DFT results

Compound  Symmetry  Case  Functional  Remark  Result  experiment
Ca1 S4 Ti2  Imma  -  PBEsol  -  average volume per atom 20.7 Å³/atom  -
Mn5 O8  C2/m  -  PBEsol  doubtful: this method may have relaxed the cell to another structure than the given one  average volume per atom 10.0 Å³/atom  volume = 10.42 Å³/atom (diffraction)
C3 Ge1 Pb3 Sn1  Pm  under biaxial strain of +2% in the (100) plane, other dimensions fixed  MACE-MPA-0 (machine-learned potential)  -  strain-induced change in total energy 8.563 meV per atom; mean in-plane stress σ∥ (positive = tensile) 3.020 GPa  -
InGa2AlP4  Amm2  -2% biaxial strain in the (100) plane  GW (G₀W₀@PBE)  -  computed energy gap 1.79 eV  -
As2 Co4 Hf1  Pmn2_1  -  PBE  -  lattice constant a 3.706 Å; cell length b 7.052 Å; c-axis lattice parameter 7.049 Å  -
PbSiP2  R3m  -  LDA  -  E_f 0.05 eV atom⁻¹  -
ScInN2  C2/c  -  WC  -  E_f -1.16 eV atom⁻¹  -
face-centered cubic niobium  -  -  LDA  -  density of states N(E) averaged over approximately EF ± 0.2 eV 1.505 states/eV per atom; Fermi-surface average of vF 5.070 10⁵ m/s  -
Al1 Ga1 N2  P3m1  -1.5% axial strain along [1-100] at fixed cross-section  PBEsol  -  min. optical phonon freq. at Γ (imag. as negative) 177.6 1/cm  -
Pt (platinum)  Fm-3m  -  LDA  -  density of states N(E) averaged over approximately EF ± 0.2 eV 1.744 states/eV per atom; Fermi-surface average of vF 4.402 10⁵ m/s; G_Hill 68.06 GPa; Young's modulus (Voigt–Reuss–Hill average) 190.4 GPa; c11 375.3 GPa; c12 281.5 GPa  shear modulus = 61.2 GPa (fcc), Young's modulus = 168 GPa (fcc), C11 = 348.7 GPa (single crystal, 300 K, inelastic X-ray scattering), C12 = 251 GPa (cubic, single crystal, 298 K)
Ge1 Si1  Cm  -  PBEsol  -  total-energy difference E − E(ordered Pmma) 0.753 meV per atom  -
rock-salt NaCl  Fm-3m  -  GW (G₀W₀@LDA)  -  computed energy gap 7.98 eV  band gap = 8.5 eV (NaCl type)
PbGa2O4  Cc  -  PBEsol  -  lattice constant a 5.253 Å; cell length b 9.367 Å; c-axis lattice parameter 8.564 Å; calculated density 6.473 g/cm3; average nearest-neighbor distance 1.905 Å; β angle of the conventional unit cell 90.00 °  -
rock-salt calcium telluride  -  -  PBE  -  average high-frequency dielectric constant 6.588; long-wavelength refractive index n∞ averaged over polarisation directions 2.567; refractive index difference ne − no 0.000  -
AsPS3  C2/m  on the lattice of AsPSe3  PBE+D3(BJ)  -  average nearest-neighbor distance 2.271 Å; ⟨d⟩ from the S site to its 3 NNs 2.457 Å  -
F12 Fe3 K4 Mg1  Cmmm  -  PBE+U  -  E_f -3.00 eV atom⁻¹  -
wurtzite InN  P63mc  -  PET-OMat-S (machine-learned potential)  -  c44 51.26 GPa; νH 0.298; empirical Vickers hardness estimate 8.402 GPa; longitudinal sound velocity vl (polycrystalline) 5.391 km/s; vt (polycrystal) 2.893 km/s; Debye temperature derived from elastic moduli 381.0 K  Vickers hardness = 11.2 GPa, Debye temperature = 660 K (298 K); InN (P63mc): C44 = 55 GPa (film, grazing-incidence inelastic x-ray scattering)
2H-gallium arsenide  -  -  PBE+D3(BJ)  -  Debye temperature derived from elastic moduli 328.7 K  GaAs (F-43m): Debye temperature = 344 K (0 K)
N2 Sr2 Zn1  I4/mmm  -  GW (G₀W₀@PBE)  -  computed energy gap 1.70 eV  -
Hf1 N7 Ti6  C2/m  ε_[001] = -1.6%, uniaxial  PBE  -  density of states N(E) averaged over approximately EF ± 0.4 eV 0.409 states/eV per atom; strain-induced change in total energy 3.266 meV per atom; σ (uniaxial, tension positive) -6.298 GPa  -
Al2 Hf1 O6 Sr1  Imm2  -  PBE0@PBE  -  computed energy gap 6.66 eV  -
AgBP2S6  -  sheet, -0.75% biaxial strain in its plane  PBE0@PBE  -  computed energy gap 3.03 eV  -
Al1 As2 Ga3 N2  Cmm2  biaxially strained by -2% in the (001) plane  PBEsol  -  longest N–neighbour distance in the first coordination sphere 2.049 Å; strain perpendicular to the (001) plane 2.294 %  -
Li2CdNb2O7  I4/mmm  on the lattice of Li2SrNb2O7  PBE  -  average nearest-neighbor distance 2.043 Å; ⟨d⟩ from the Cd site to its 12 NNs 2.761 Å  -